Q: What does GGA-PBEsol give for the (010) surface of SnSi3CGe3 (Cm) (7.7 Å film)?
A: The E_vac − EF is 4.74 eV.

Q: What does optB88-vdW give for a (100) film of NaGa4 (about 8 Å thick, with Si for the outermost Ga)?
A: The E_vac − EF is 3.61 eV.

Measurements on PtTe2 (1T, P-3m1) find a work function of 4.65 eV (single crystal, (001) face, ultraviolet photoelectron spectroscopy).
Task: estimate the GGA-PBE result for the (11-20) surface of PtTe2 (P-3m1) (10.1 Å film).
Answer: E_vac − EF 4.79 eV

Task: estimate the WC result for a two-dimensional structure of C3Pb3Si2 (No. 156) (layer count 2) (remark: doubtful).
Answer: E_vac − EF 4.03 eV

Task: estimate the rev-vdW-DF2 result for a two-dimensional structure of CoSb2Te4 (No. 166) (layer count 2).
Answer: E_vac − EF 4.22 eV

Q: What does GGA-PBEsol give for the (010) Si4TiV surface (No. 11) (film 3.6 angstroms in thickness)?
A: The E_vac − EF is 4.49 eV.

Q: What does GGA-PBE give for a slab model of the (100) surface of NbO4W (t_film ≈ 11 Å, surface ∥ parent {110}_tet, Se replacing the outermost O)?
A: The E_vac − EF is 4.55 eV.

Task: estimate the RPBE result for the (111) surface of Ag3Pd (Pm-3m) (9.4 Å film).
Answer: E_vac − EF 4.26 eV

Q: What does GGA-PBE give for the (001) C3Nb2Ta surface (No. 139) (film 20.2 angstroms in thickness)?
A: The E_vac − EF is 3.62 eV.

Q: What does r2SCAN+rVV10 give for the (001) PdSi surface (No. 59) (film 10.0 angstroms in thickness) (remark: doubtful)?
A: The E_vac − EF is 4.06 eV.

Task: estimate the SCAN result for a slab model of the (001) surface of Ge2Hf (approx. thickness 9 Å, Lu instead of the outermost Hf).
Answer: E_vac − EF 3.90 eV

Task: estimate the DFT-LDA result for the (110) C5Mo6 surface (No. 12) (film 4.4 angstroms in thickness).
Answer: E_vac − EF 3.97 eV

In the lab, the (001) surface of Au (Fm-3m) shows a work function of 5.47 eV (fcc, single crystal, (001) face).
Task: estimate the optB88-vdW result for the (001) Au surface (film 8.2 angstroms in thickness).
Answer: E_vac − EF 5.40 eV

Task: estimate the DFT-LDA result for a two-dimensional structure of HfS2Se2Ti (No. 6) (1 monolayer).
Answer: E_vac − EF 5.64 eV

Q: What does GGA-PBE give for the (101) ZnZr2 surface (No. 139) (film 15.8 angstroms in thickness)?
A: The E_vac − EF is 3.38 eV.

Task: estimate the GGA-PBE result for the (100) CN2Ti3 surface (No. 11) (film 15.7 angstroms in thickness).
Answer: E_vac − EF 3.87 eV